First-principles data

We ran PBEsol on the (111) surface of fcc titanium (slab thickness = 14.2 Å) and found that its mean density of states in a window of roughly ±0.2 eV centred on EF is 1.892 states/eV per atom.

When the (001) surface of Ta2VC3 [Immm, No. 71] (slab thickness = 4.6 Å) is calculated with LDA, the mean density of states in a window of roughly ±0.2 eV centred on EF is 0.708 states/eV per atom.

We ran PBE on the (11-20) surface of AuSbTe2 [R3m, No. 160] (slab thickness = 8.3 Å) and found that its mean density of states in a window of roughly ±0.2 eV centred on EF is 0.582 states/eV per atom.

We ran r²SCAN on L12 MgAg3 and found that its mean density of states in a window of roughly ±0.2 eV centred on EF is 0.276 states/eV per atom and its mean carrier speed at the Fermi energy is 12.79 10⁵ m/s.

Experiment gives CaMnSi (P4/nmm) an ordered moment of 3.27 μB (powder, for Mn, neutron diffraction). When CaMnSi [P4/nmm, No. 129] is calculated with LDA, the mean density of states in a window of roughly ±0.2 eV centred on EF is 0.741 states/eV per atom, the spin polarization near EF is 11.91 % and the largest local magnetic moment (spin contribution) is 1.714 Bohr magnetons.

We ran rev-vdW-DF2 on the (001) surface of Ti2GeSi3 [P2/c] (8.6 Å film) and found that its mean density of states in a window of roughly ±0.2 eV centred on EF is 0.697 states/eV per atom.

We ran LDA on the (11-20) surface of HfWC [P3m1] (7.8 Å film) and found that its mean density of states in a window of roughly ±0.2 eV centred on EF is 0.719 states/eV per atom.

When a thin (0001)-oriented layer of Mn3Ir (around 8 angstroms thick, outermost manganese swapped out for aluminum) is calculated with PW91, the mean density of states in a window of roughly ±0.2 eV centred on EF is 0.854 states/eV per atom.

We ran r²SCAN on the (111) surface of Rh [Fm-3m] (8.8 Å film) and found that its mean density of states in a window of roughly ±0.2 eV centred on EF is 1.556 states/eV per atom.

When HfPtGe2 [Pmn21, No. 31] is calculated with PBEsol, the mean density of states in a window of roughly ±0.2 eV centred on EF is 0.366 states/eV per atom.

When a thin (110)-oriented layer of TiFeSb (around 8 angstroms thick, outermost titanium swapped out for manganese) is calculated with LDA, the mean density of states in a window of roughly ±0.2 eV centred on EF is 0.962 states/eV per atom, the spin polarization near EF is -0.12 % and the largest local magnetic moment (spin contribution) is 2.827 Bohr magnetons.

We ran PBEsol on the (010) surface of CoPtSi2 [Pmc21, No. 26] (slab thickness = 5.9 Å) and found that its mean density of states in a window of roughly ±0.2 eV centred on EF is 0.467 states/eV per atom.

We ran PBE on a thin (110)-oriented layer of elemental potassium (ca. 11 Å thick) and found that its mean density of states in a window of roughly ±0.2 eV centred on EF is 0.888 states/eV per atom.

We ran PBEsol on the (001) surface of K2NiF4-type Ba2RuO4 [I4/mmm, No. 139] (slab thickness = 13.3 Å) and found that its mean density of states in a window of roughly ±0.2 eV centred on EF is 0.581 states/eV per atom.

When the (100) surface of TiIrO4 [Cmmm, No. 65] (slab thickness = 12.7 Å) is calculated with PBE, the mean density of states in a window of roughly ±0.2 eV centred on EF is 0.442 states/eV per atom.

When ZrNbCN [R3m] is calculated with PBEsol, the mean density of states in a window of roughly ±0.2 eV centred on EF is 0.329 states/eV per atom and the mean carrier speed at the Fermi energy is 6.750 10⁵ m/s.

We ran PBE on the (001) surface of nickel disulphide [Pnma, No. 62] (slab thickness = 5.5 Å) and found that its mean density of states in a window of roughly ±0.2 eV centred on EF is 0.644 states/eV per atom.

We ran PBE on the (001) surface of In [Fm-3m] (21.6 Å film) (remark: doubtful) and found that its mean density of states in a window of roughly ±0.2 eV centred on EF is 0.488 states/eV per atom.

We ran PBEsol on the (010) surface of Y2Re2AlSb [Amm2, No. 38] (slab thickness = 6.3 Å) and found that its mean density of states in a window of roughly ±0.2 eV centred on EF is 0.727 states/eV per atom.

We ran r²SCAN on the (010) surface of Ti2CN [Cmmm, No. 65] (slab thickness = 10.6 Å) and found that its mean density of states in a window of roughly ±0.2 eV centred on EF is 0.325 states/eV per atom.

We ran PBEsol on the (100) surface of Ag2NiSn [P4/nmm, No. 129] (slab thickness = 6.3 Å) and found that its mean density of states in a window of roughly ±0.2 eV centred on EF is 0.612 states/eV per atom.

When PtNiZn2 [Pmmm] is calculated with revPBE, the mean density of states in a window of roughly ±0.2 eV centred on EF is 0.255 states/eV per atom.

We ran PBE on the (110) surface of PdAu [Pm-3m, No. 221] (slab thickness = 9.1 Å) (remark: doubtful) and found that its mean density of states in a window of roughly ±0.2 eV centred on EF is 0.789 states/eV per atom.

We ran revPBE on the (11-20) surface of TlIn [R-3m, No. 166] (slab thickness = 7.0 Å) and found that its mean density of states in a window of roughly ±0.2 eV centred on EF is 0.515 states/eV per atom.

We ran PBE on the (110) surface of CoNi2Cu [P4mm] (5.3 Å film) and found that its mean density of states in a window of roughly ±0.2 eV centred on EF is 1.459 states/eV per atom, its spin polarization near EF is -74.33 % and its largest local magnetic moment (spin contribution) is 1.879 Bohr magnetons.

We ran PBEsol on the (110) surface of MnFe2Ni3 [Pmmm, No. 47] (slab thickness = 8.1 Å) (remark: doubtful) and found that its mean density of states in a window of roughly ±0.2 eV centred on EF is 0.959 states/eV per atom.

When CoNiGe2 [Pmc21, No. 26] is calculated with PBE, the mean density of states in a window of roughly ±0.2 eV centred on EF is 0.364 states/eV per atom.

When the (100) surface of CaBe2Ge2 [P4/nmm, No. 129] (slab thickness = 10.1 Å) is calculated with PBE, the mean density of states in a window of roughly ±0.2 eV centred on EF is 0.347 states/eV per atom.

We ran PBE on a (010) film of AgAl3 (about 12 Å thick ({110} on the underlying cubic axes)) (remark: doubtful) and found that its mean density of states in a window of roughly ±0.2 eV centred on EF is 0.473 states/eV per atom.

When a thin (110)-oriented layer of Li2GaPTe (~10 Å thick, indexed on the ordered crystal's axes, outermost Li replaced by Na) is calculated with PBE (remark: doubtful), the mean density of states in a window of roughly ±0.2 eV centred on EF is 0.152 states/eV per atom.

We ran PBEsol on the (100) surface of D022-TiGa3 (slab thickness = 3.8 Å) and found that its mean density of states in a window of roughly ±0.2 eV centred on EF is 0.822 states/eV per atom.

We ran revPBE+D3(BJ) on the (11-20) surface of silver subfluoride (Ag2F) (slab thickness = 7.4 Å) and found that its mean density of states in a window of roughly ±0.2 eV centred on EF is 0.131 states/eV per atom.